Computed values

- ZrIn₂Cl₆ (P3̄m1): SCAN ΔHf -1.64 eV per atom
- Cu₂MgSiSeTe₃ (Cm), biaxially strained by +1.5% in the (001) plane: DFT-r2SCAN strain energy Es 2.403 meV atom⁻¹, ⟨σ∥⟩ (tension positive) 0.967 GPa
- AlGa₂ScN₄ (Pmm2): PBEsol on HSE06 bands + SOC one-third of the trace of the electron mobility tensor at room temperature 825.6 cm²/Vs, electron mobility μe in the loading direction at room temperature 863.1 cm²/Vs, electron mobility μe at room temperature averaged over directions normal to the stress axis 806.8 cm²/Vs, μp at room temperature (isotropic average) 23.95 cm²/Vs, longitudinal hole mobility μh (along the stress, T = 300 K) 37.76 cm²/Vs, average hole mobility perpendicular to the stress at room temperature 17.04 cm²/Vs
- Na2CdSnSeS3 (P1): r²SCAN+D3(BJ) direction-averaged hole mass mh (harmonic mean) 0.707 m0
- Mg₃Hg₃Se₅Te (P3m1): DFT (LDA) calculated VBM–CBM gap 0.00 eV
- NaFeO6Cl (P312): AM05 magnetization M 0.22 μ_B/atom
- Be₂LiKP₂ (P3̄m1): MN12-SX calculated minimum direct energy gap 2.130 eV
- CsYS2O8 (P-3m1): DFT-PBEsol c33 24.39 GPa, c44 2.97 GPa, ν (Hill average) 0.380, longitudinal wave speed cL in a polycrystal 3.326 km/s, polycrystalline transverse sound velocity 1.463 km/s, Debye temperature ΘD from the average sound velocity 186.4 K
- Al2SSe2 (Cc): r²SCAN+D3(BJ) wavenumber of the lowest-lying optical phonon at the Brillouin zone centre (negative if imaginary) 74.57 cm^-1, average electronic part of the relative permittivity 5.088, directionally averaged long-wavelength refractive index 2.256
- Al₄NbTi₃ (C2): DFT-PBEsol (remark: doubtful) electrical resistivity at 300 K 133.9 μΩ-cm
- Zr₃Ca₄O₁₀ (I4/mmm): DFT-PBEsol direction-averaged hole mass mh (harmonic mean) 1.388 m0
- TiCoAl2 (P4/mmm): TM ΔHf -0.50 eV per atom
- AlGaSrS₄ (P4/nbm): DFT-HSE06 calculated minimum direct energy gap 4.082 eV
- PbSnGe₂Si₈ (P1): DFT (LDA) V/N 22.0 Å3/atom
- Ru₅NiPt₂ (I4/mmm): DFT-PBEsol wavenumber of the lowest-lying optical phonon at the Brillouin zone centre (negative if imaginary) 103.1 cm^-1
- rock-salt ZnO (Fm3̄m), -1.5% [001] uniaxial strain: DFT-PBEsol calculated minimum direct energy gap 2.319 eV [measured: unstrained ZnO (P63mc): band gap = 3.37 eV (powder, 10 K, photoluminescence)]
- h-BN (P6₃/mmc), external pressure of 2 GPa: r²SCAN+rVV10 V/N 8.4 Å3/atom [measured: BN (P63/mmc) at ambient pressure: volume = 9.04 Å³/atom (diffraction)]
- Ru₂VNb (P4/mmm): DFT-HSE06 ΔHf -0.28 eV per atom
- Ta₄Si₂CN (P3̄m1): DFT-r2SCAN ΔHf -0.61 eV per atom
- Sn₂GaMgBa (I4̄m2): DFT-r2SCAN N(E) within ~0.2 eV of EF 0.445 states/eV per atom, direction-averaged ωp 3.994 eV, free-carrier plasma energy in the ab plane 3.211 eV, intraband plasma energy for polarisation parallel to the c axis 5.219 eV, product of resistivity and electron mean free path, averaged over directions 20.45 10⁻¹⁶ Ω m², resistivity–mean free path product in the basal plane 30.62 10⁻¹⁶ Ω m²
- HgYCsBr₆ (P312), external pressure of 2 GPa: MGGAC calculated VBM–CBM gap 3.08 eV
- CrB-type NiB, -4.5% [010] uniaxial strain: DFT-PBEsol V/N 7.7 Å3/atom [measured: unstrained NiB (Cmcm): volume = 8.02 Å³/atom (diffraction)]
- CuPdSc₂ (P4/mmm), lattice parameters set to Sc₂PdAg values: DFT-r2SCAN (remark: doubtful) phonon-limited in-plane resistivity ρab at room temperature 23.76 μΩ-cm, phonon-limited resistivity along the c axis at room temperature 27.66 μΩ-cm, λep 0.670, electronic mean free path ℓ at room temperature 3.989 nm
- SnYLaSe (R3m): HISS calculated VBM–CBM gap 0.00 eV